Calculated properties

We ran r²SCAN on V3Re3RuSi (R-3m) (no spin) and found that its average volume per atom is 13.4 Å³/atom.
We ran r²SCAN+U on trivanadium pentoxide (P2_1/c) and found that its average volume per atom is 11.2 Å³/atom. In experiments on it, the volume is 10.41 Å³/atom (diffraction).
We ran r²SCAN+rVV10 on ordered Rb0.5K1.5PtTe2 (Pmm2) and found that its average volume per atom is 32.5 Å³/atom.
When anhydrous lithium hydroxide (P4/nmm) is calculated with optB86b-vdW, the average volume per atom is 8.9 Å³/atom. As measured, LiOH (P4/nmm) has a volume of 9.08 Å³/atom (diffraction).
When zinc-blende MnSe (F-43m) is calculated with r²SCAN+rVV10, the average volume per atom is 24.5 Å³/atom. Measurements on it find a volume of 24.64 Å³/atom (diffraction).
We ran r²SCAN on Lu3CsAs2Se2 (R-3m) and found that its average volume per atom is 26.9 Å³/atom.
When dicesium telluride (Fm-3m) is calculated with r²SCAN, the average volume per atom is 60.0 Å³/atom.
We ran GGA-PBE on NbTaMgO6 (P3) and found that its average volume per atom is 12.0 Å³/atom.